At the r2SCAN-L level, CoFeCrSi [#216] (remark: doubtful) shows a cell volume per atom of 11.1 Å3/atom.
According to PBEsol, β-lead(IV) oxide [#136] (+1.5% uniaxial strain along [100]) has a cell volume per atom of 14.2 Å3/atom. When unstrained PbO2 (P42/mnm) is measured, the volume is 13.87 Å³/atom (diffraction).
According to r²SCAN, potassium niobium oxide [#38] (-1.2% biaxial strain in the (001) plane) has a lowest optical-branch frequency at the BZ center (negative for an imaginary mode) of 146.2 cm^-1, an ε_∞ (isotropic average) of 4.868 and a mean long-wavelength refractive index of 2.206. In experiments on unstrained KNbO3 (Amm2), the electronic permittivity is 4.69 and the refractive index is 2.3.
According to HSE06, NaLi5H4At2 [C222] has an E_f of -0.67 eV per atom.
At the AK13 level, ordered Cd0.25Zn0.75O [#115] shows a harmonic average of the effective mass of holes over crystal directions of 0.669 m0.
According to HSE06, ZnPd5Hf [#123] has a lowest optical-branch frequency at the BZ center (negative for an imaginary mode) of 93.41 cm^-1.
At the SCAN level, Sr2Mg3Ga [R-3m] shows a computed VBM–CBM gap of 0.00 eV.
At the SCAN level, GaY3N [#221] shows an electronic density of states near the Fermi level (within about 0.2 eV) of 0.375 states/eV per atom.
At the WC level, MgAgAuY [#216] shows an E_f of -0.60 eV per atom.
At the PBEsol+DMFT level, fergusonite lutetium niobate [#15] shows a highest long-lived on-site d-electron moment in the paramagnetic (PM) phase of 0.062 Bohr magnetons and a max. d-shell μ_inst of 1.373 Bohr magnetons.
According to LDA (VWN), CuW2 [#69] (on the lattice of W2Ag) has an electronic density of states near the Fermi level (within about 0.2 eV) of 0.731 states/eV per atom and a Fermi-surface average of v_F of 4.638 10⁵ m/s.
At the PBEsol level, Zr2Cu4Se3S3 [#8] (-1.5% biaxial strain in the (001) plane) shows a lowest optical-branch frequency at the BZ center (negative for an imaginary mode) of 45.39 cm^-1.